* Ge3As2Se6 [No. 166]: r2SCAN+rVV10 calculated E_gap 0.39 eV
* ThPo2Br2 [No. 12]: r2SCAN+rVV10 calculated E_gap 0.00 eV
* Bi4SeS2 [No. 166]: r2SCAN+rVV10 calculated E_gap 0.00 eV
* SrPd2P2 [I4/mmm]: r2SCAN calculated E_gap 0.00 eV; vs measured: band gap 0 eV (a metal, no gap)
* Y3ONSe2 [No. 12]: r2SCAN calculated E_gap 2.50 eV
* NdCrOSe2 [No. 12]: r2SCAN (remark: 4f levels left out) calculated E_gap 0.00 eV
* Li8NbO6 [No. 2]: r2SCAN calculated E_gap 0.69 eV
* ordered W0.5Mo0.5O2 [No. 65]: r2SCAN+U calculated E_gap 0.43 eV
* BaGa4O7 [No. 15]: r2SCAN calculated E_gap 3.09 eV
* magnesium hexafluorogermanate [No. 148]: r2SCAN calculated E_gap 7.20 eV
* cubic Laves phase SrIr2: r2SCAN calculated E_gap 0.00 eV; vs measured: band gap 0 eV (a metal, no gap)
* AgRh2F12 [No. 2]: r2SCAN+rVV10 calculated E_gap 0.00 eV
* BaCuAs [No. 194]: r2SCAN+rVV10 calculated E_gap 0.00 eV
* Y2Bi2O7 [No. 8]: r2SCAN calculated E_gap 1.91 eV
* γ-calcium sulphate [No. 180]: r2SCAN calculated E_gap 6.54 eV
* BaHo2PdO5 [No. 127]: r2SCAN (remark: 4f levels left out) calculated E_gap 2.47 eV
* Ag5SbS4 [Cmc21]: r2SCAN calculated E_gap 1.01 eV; vs measured: band gap 1.62 eV (stephanite, powder, diffuse reflectance spectroscopy)
* Ba3Ru2O9 [No. 167]: r2SCAN calculated E_gap 0.00 eV
* 2H-aluminium phosphide: r2SCAN calculated E_gap 2.30 eV; vs measured: AlP (phase not stated): band gap 2.45 eV (approximate)
* Sr2HfRuO6 [No. 87]: r2SCAN calculated E_gap 0.00 eV
* KV(HPO3)2 [No. 36]: r2SCAN+U calculated E_gap 1.28 eV
* La3AuSiS7 [No. 173]: r2SCAN calculated E_gap 1.99 eV
* Dy2Co(SO4)2(TeO3)2 [No. 2]: r2SCAN+U (remark: 4f levels left out) calculated E_gap 3.67 eV
* SrGaF5 [No. 15]: r2SCAN calculated E_gap 6.88 eV
* matlockite-type barium fluoroiodide [No. 129]: r2SCAN+rVV10 calculated E_gap 4.40 eV
* Ba3Yb2O5Te [No. 123]: r2SCAN calculated E_gap 0.24 eV
* Gd(SeO3)Cl [No. 62]: r2SCAN calculated E_gap 4.56 eV
* V4SiSe8 [No. 216]: r2SCAN calculated E_gap 0.00 eV
* AgCuVO4 [Pnma]: r2SCAN calculated E_gap 1.12 eV
* Na(H3PO4)(HSO4) [P21]: r2SCAN+rVV10 calculated E_gap 6.53 eV
* TiSnF6 [No. 225]: r2SCAN calculated E_gap 2.79 eV
* MnGe2Te4 [No. 166]: r2SCAN+rVV10 calculated E_gap 0.00 eV